According to rev-vdW-DF2, HfZr2S2Te4 (Cm) (biaxially strained by -1.2% in the (001) plane) has an atomic volume of 27.3 Å³ per atom.
At the r²SCAN+rVV10 level, TaSiC2 (R3m) shows an atomic volume of 12.7 Å³ per atom.
At the DFT-HSE06 level, MgAgZn2Te4 (Ama2) shows an atomic volume of 30.8 Å³ per atom.
At the rev-vdW-DF2 level, 1T'-TaTe2 (C2/m) (at 3 GPa) shows an atomic volume of 24.9 Å³ per atom. Experiment gives TaTe2 (C2/m) at ambient pressure a volume of 26.32 Å³/atom (diffraction).
According to DFT-PBEsol, Ag3Sn (P63/mmc) (biaxially strained by -0.8% in the (10-10) plane) has an atomic volume of 18.1 Å³ per atom. Experimentally, unstrained Ag3Sn (Pmmn) has a volume of 18.49 Å³/atom (diffraction).
According to r²SCAN+D3(BJ)-ATM, Ag3GaTe4 (I-42m) has an atomic volume of 30.3 Å³ per atom.
According to DFT-r2SCAN, BaSiF6 (Fm-3m) has an atomic volume of 19.6 Å³ per atom. As measured, BaSiF6 (R-3m) has a volume of 13.08 Å³/atom (diffraction).
At the PET-OMAD-S (machine-learned potential) level, InBi (Fm-3m) shows an atomic volume of 29.7 Å³ per atom. Measurements on InBi (P4/nmm) find a volume of 29.88 Å³/atom (diffraction).
At the DFT-PBEsol level, LuN2 (Fm-3m) shows an atomic volume of 12.3 Å³ per atom.
At the PET-OMat-S (machine-learned potential) level, TlRhSe2 (R-3m) shows an atomic volume of 23.4 Å³ per atom.
At the PET-MAD-S 1.6 (machine-learned potential) level, γ-tungsten oxide (W18O49) (biaxially strained by +0.75% in the (001) plane) shows an atomic volume of 13.3 Å³ per atom. Experiment gives unstrained W18O49 (P2/m) a volume of 13.16 Å³/atom (diffraction).
At the DFT-HSE06 level, BiGaCl6 (R-3) shows an atomic volume of 25.5 Å³ per atom.